First-principles data

| crystal | symmetry | system | experiment | functional | remark | result |
|---|---|---|---|---|---|---|
| YLuSc2O6 | #187 | - | - | SevenNet-0 (machine-learned potential) | - | lowest zone-center optical phonon frequency (negative if imaginary) 45.73 cm^-1 |
| La2TiAlSe6 | P4/mmm | - | - | MACE-MPA-0 (machine-learned potential) | - | lowest zone-center optical phonon frequency (negative if imaginary) -61.37 cm^-1 |
| gold | - | - | volume = 16.88 Å³/atom (293 K, diffraction) | DFT-PBE | - | V/N 17.9 A^3/atom |
| Mo3ZrN2 | Amm2 | at 15 GPa | - | r²SCAN+rVV10 | - | D(E) averaged from about 0.2 eV below to about 0.2 eV above EF 0.547 states/eV per atom |
| Mg2AgZn | #225 | - | - | PET-OMAD-S (machine-learned potential) | without LO-TO splitting | maximum zone-center phonon frequency (no LO-TO splitting) 243 cm^-1 |
| Nb4Mo6Mn5 | #136 | - | - | DFT-PBE | - | a 9.499 Å; length of lattice vector c 4.947 Å |
| SiGe | #119 | -2.4% biaxial strain parallel to (001) | - | PET-OMAD-S (machine-learned potential) | - | lowest zone-center optical phonon frequency (negative if imaginary) 77.62 cm^-1 |
| lead niobate | #146 | +1% biaxial strain parallel to (0001) | - | HSE06@PBE | - | theoretical minimum direct band gap 4.553 eV |